When AcZnPO [P4/nmm, no. 129] is calculated with r2SCAN, the computed E$_{g}$ is 0.8 eV.
When Na$_{2}$Mn$_{3}$O$_{7}$ [P$\bar{1}$, no. 2] is calculated with r2SCAN+rVV10, the largest atomic magnetic moment is 2.41 μ_B, the saturation magnetization is 0.00 T and the FM stabilisation energy against the most favourable competing order is -13 meV per magnetic atom.
We ran HSE06 on CaPb$_{2}$TeO$_{6}$ [R$\bar{3}$, no. 148] and found that its computed min. direct gap is 4.29 eV.
When Gd$_{2}$MoRu$_{3}$ [P6$_{3}$/mmc, no. 194] is calculated with r2SCAN, the ρ is 10.81 g cm⁻³, the decomposition energy (negative if stable) is -4 meV atom⁻¹, the atomization energy per atom is 5.64 eV/atom and the density of states at the Fermi energy is 0.74 per eV per atom.
We ran HSEsol on SrBaP₂Se₆ [P2₁] and found that its net spin moment is 0.0 μ_B/atom.
We ran PBE on Lu$_{2}$SCl$_{4}$ [P$\bar{1}$, no. 2] and found that its formation energy per atom is -2.1 eV/atom.
We ran r2SCAN+U+rVV10 on CoNbI$_{6}$ [R3, no. 146] and found that its ρ is 5.34 g cm⁻³ and its decomposition energy (negative if stable) is 26 meV atom⁻¹.
We ran PBE on Na3Hg2 [P42/mnm] and found that its average volume per atom is 29 Å3/atom. When Na3Hg2 (P42/mnm) is measured, the volume is 27.57 Å³/atom (193 K, diffraction).
When KMgPd$_{2}$Zn$_{2}$ [Cmmm, no. 65] is calculated with a learned potential, which relaxed it where DFT didn't, the V (MLIP-relaxed) is 19.87 Å3/atom, the formation energy after relaxation with a machine-learned potential only is -0.333 eV/atom and the ML-potential energy above competing phases at the potential's own optimised structure is 175 meV atom⁻¹.
When K$_{2}$C$_{7}$N$_{10}$ [P1, no. 1] is calculated with r2SCAN+rVV10, the B$_{0}$ is 42 GPa.
When BaCaTc2O6 [Pmn21] is calculated with r2SCAN, the largest atomic magnetic moment is 1.49 μ_B, the saturation magnetization is 0.00 T and the FM stabilisation energy against the most favourable competing order is -311 meV per magnetic atom.
We ran an optimally tuned hybrid with spin-orbit coupling on Na$_{2}$SrAsH [P4/mbm, no. 127] and found that its computed E$_{g}$ is 1.2 eV.
When Mg$_{2}$CdSb$_{2}$ [P$\bar{4}$m2, no. 115] is calculated with r2SCAN, the average volume per atom is 30 Å3/atom.
We ran r2SCAN+rVV10 on RbTbZn$_{2}$S$_{4}$ [P$\bar{3}$m1, no. 164] (remark: 4f moments left out) and found that its net spin moment is 0.0 μ_B/atom.
When Li3Co2O5 [C2] is calculated with r2SCAN+U, the ρ is 4.59 g cm⁻³ and the decomposition energy (negative if stable) is 34 meV atom⁻¹.
We ran r2SCAN on Sr$_{2}$InRuO$_{6}$ [P4$_{2}$/n, no. 86] and found that its average volume per atom is 13 Å3/atom.
When CsPd$_{4}$As$_{2}$ [R$\bar{3}$m, no. 166] is calculated with r2SCAN, the net spin moment is 0.0 μ_B/atom.
When L21 LaAu$_{2}$In is calculated with r2SCAN, the net spin moment is 0.0 μ_B/atom.
We ran PBE on TiCl$_{4}$ (titanium tetrachloride) [I$\bar{4}$2m, no. 121] (spin-paired calculation) and found that its formation energy per atom is -1.7 eV/atom.
When Fr2MnF5 [Cmc21] is calculated with r2SCAN+U+rVV10, the average volume per atom is 22 Å3/atom.
When MoMnSi [Amm2] (double counting: fixed, kelvin: 600) is calculated with PBEsol+DMFT at 600 K with a fixed double counting, the magnetic-ion contribution to the states at the poorer edge of the DMFT gap (0 if there is no gap or a wide band sets it) is 0.0 % and the mean long-time local moment on manganese in dynamical mean-field theory is 1.0 μ_B.
We ran PBE on TbCo₂B₂ [I4/mmm, No. 139] and found that its ρ is 8.30 g cm⁻³, its decomposition energy (negative if stable) is -61 meV atom⁻¹ and its density of states at the Fermi energy is 0.32 per eV per atom.
When Mn$_{4}$FeRh [Cmmm, no. 65] is calculated with r2SCAN, the average volume per atom is 14 Å3/atom.
We ran r2SCAN on CaMgF$_{4}$ [I4$_{1}$/a, no. 88] and found that its formation energy per atom is -4.0 eV/atom.